DFT results

## SnO₂, two-dimensional (2D) nanosheet
LDA results
calculated band gap: 2.82 eV

## pyrophanite (MnTiO3) in R-3, -4.5% biaxial strain in the (0001) plane, other dimensions held
AM05 results
calculated band gap: 0.98 eV

## Ga2AlN3 in P3m1
HSE06@PBE results
calculated band gap: 3.65 eV
experiment: Ga2AlN3 (alloy, P63mc): band gap = 4.09 eV (film, photoluminescence peak)

## Li3AsTe4 in I-42m
PW91 results
calculated band gap: 0.46 eV